omega-phase columbium
functional: r²SCAN
remark: without LO-TO splitting
highest optical phonon frequency at Γ: 199 cm-1

InYSc2N4 (indium yttrium scandium nitride) in #25
functional: PET-OMAD-S (machine-learned potential)
remark: without LO-TO splitting
highest optical phonon frequency at Γ: 608 cm-1

Ba2SnTiO6 (barium tin titanium oxide) in #225, +2% biaxial strain in the (001) plane, other dimensions held
functional: rigid-ion Morse (force field)
remark: without LO-TO splitting
highest optical phonon frequency at Γ: 748 cm-1

plumbous bromide, two-dimensional structure
functional: PBE
remark: without LO-TO splitting
highest optical phonon frequency at Γ: 134 cm-1

Lu3AlO6 in Pm
functional: SevenNet-l3i5 (machine-learned potential)
remark: without LO-TO splitting
highest optical phonon frequency at Γ: 698 cm-1

Ta-Mo-Hg compound Ta2MoHg in #225, at 8 GPa
functional: PBEsol
remark: without LO-TO splitting
highest optical phonon frequency at Γ: 201 cm-1

VCr2O6 (vanadium chromium oxide) in #65
functional: PET-OMat-S (machine-learned potential)
remark: without LO-TO splitting
highest optical phonon frequency at Γ: 719 cm-1

NbSnO4 (niobium tin oxide) in #13
functional: MACE-MPA-0 (machine-learned potential)
remark: without LO-TO splitting
highest optical phonon frequency at Γ: 655 cm-1

tantalum diarsenide in #12, +1.6% biaxial strain in the (010) plane
functional: PET-OMAD-S+D3(BJ) (machine-learned potential)
remark: without LO-TO splitting
highest optical phonon frequency at Γ: 267 cm-1
measured: unstrained TaAs2 (monoclinic, C2/m): highest zone-centre phonon 286.3 cm⁻¹ (single crystal, 10 K, polarized Raman scattering)

In2GaAs3 (indium gallium arsenide) in #119, -2.4% biaxial strain in the (001) plane, other dimensions held
functional: PET-OMat-S (machine-learned potential)
remark: without LO-TO splitting
highest optical phonon frequency at Γ: 244 cm-1

ordered Si0.5Ge0.5 in #186, -3% biaxial strain in the (11-20) plane
functional: PBEsol
remark: without LO-TO splitting
highest optical phonon frequency at Γ: 503 cm-1
measured: Si0.5Ge0.5 (diamond-type random alloy, Fd-3m): highest zone-centre phonon 490 cm⁻¹ (film, 300 K, Raman scattering)

α-Al2O3 in R-3c
functional: PET-MAD-S 1.6 (machine-learned potential)
remark: without LO-TO splitting
highest optical phonon frequency at Γ: 745 cm-1
measured: highest zone-centre phonon 751 cm⁻¹ (corundum, ceramic, Raman backscattering)